First-principles data

DFT-PBEsol run on Pd5Ni (P4/mmm) (remark: without LO-TO splitting) finished: top optical phonon = 246 cm-1
DFT-PBEsol run on rhombohedral Al₅P₃Sb₂ (R3m) (remark: without LO-TO splitting) finished: top optical phonon = 441 cm-1
DFT-PBEsol run on orthorhombic CoPtB₂ (Amm2) (remark: without LO-TO splitting) finished: top optical phonon = 666 cm-1
DFT-PBEsol run on rhombohedral Hf₂V₃Rh (R3̄m) (remark: without LO-TO splitting) finished: top optical phonon = 349 cm-1
PET-OMat-S (machine-learned potential) run on rhombohedral Ta₃Mn₂ (R3̄m) (remark: without LO-TO splitting) finished: top optical phonon = 244 cm-1
MACE-MPA-0 (machine-learned potential) run on orthorhombic Ag₁₀PtAu (Fmmm), +1.5% (100) biaxial strain (remark: without LO-TO splitting) finished: top optical phonon = 150 cm-1
DFT-r2SCAN run on rhombohedral Hg₇S₂Se₂Te₃ (R3m) (remark: without LO-TO splitting) finished: top optical phonon = 244 cm-1
DFT-PBEsol run on monoclinic LaGaSe₂ (P2₁) (remark: without LO-TO splitting) finished: top optical phonon = 222 cm-1
DFT-r2SCAN run on stannite CuZn₂InS₄ (I4̄2m) (remark: without LO-TO splitting) finished: top optical phonon = 337 cm-1
DFT-r2SCAN run on La6InAgZn4 (I4/mmm) (remark: without LO-TO splitting) finished: top optical phonon = 131 cm-1
DFT-PBEsol run on orthorhombic Ga₂Al₃N₅ (Imm2), at 5 GPa (remark: without LO-TO splitting) finished: top optical phonon = 785 cm-1
DFT-PBEsol run on LiNiTe2 (R-3m) (remark: without LO-TO splitting) finished: top optical phonon = 284 cm-1
DFT-r2SCAN run on MgCu4In (F-43m) (remark: without LO-TO splitting) finished: top optical phonon = 309 cm-1
DFT-r2SCAN run on tetragonal Mg₂CdZn₂S₅ (I4̄m2), +3% (001) biaxial strain (remark: without LO-TO splitting) finished: top optical phonon = 393 cm-1
BEEF-vdW run on cubic SrGeBr₆ (Fm3̄m) (remark: without LO-TO splitting) finished: top optical phonon = 182 cm-1
DFT-r2SCAN run on Cu2GaAlO2Se2 (C2) (remark: without LO-TO splitting) finished: top optical phonon = 729 cm-1
DFT-r2SCAN run on tetragonal Cs₃Ag₂Br (P4/mmm), keeping the Cs₃Ag₂I lattice (remark: without LO-TO splitting) finished: top optical phonon = 72 cm-1
PET-OMAD-S (machine-learned potential) run on rhombohedral Nb₂Si₃C₅ (R3m) (remark: without LO-TO splitting) finished: top optical phonon = 823 cm-1
DFT-PBEsol run on rhombohedral PbZn₄S₂Se₃ (R3m) (remark: without LO-TO splitting) finished: top optical phonon = 328 cm-1
EAM (force field) run on orthorhombic TiAl₂ (Cmmm) (remark: without LO-TO splitting) finished: top optical phonon = 290 cm-1
rVV10 run on δ-Sb₂Te, -0.75% (101̄0) biaxial strain (remark: without LO-TO splitting) finished: top optical phonon = 162 cm-1; vs measured: Sb2Te (P-3m1): highest zone-centre phonon 162 cm⁻¹ (film, Raman at room temperature)
DFT-PBEsol run on rhombohedral MgCdO₂ (R3m), +1.2% (0001) biaxial strain (remark: without LO-TO splitting) finished: top optical phonon = 542 cm-1
PET-MAD-S 1.6 (machine-learned potential) run on tetragonal Zr₂MoPd (P4/mmm), keeping the Ta₂MoPd lattice (remark: without LO-TO splitting) finished: top optical phonon = 251 cm-1
DFT-PBEsol run on 2H-silicon carbide, under +1.5% shear between [11̄00] and [112̄0] (remark: without LO-TO splitting) finished: top optical phonon = 826 cm-1; vs measured: unstrained SiC (3-layer polytype, F-43m): highest zone-centre phonon 795 cm⁻¹ (Raman)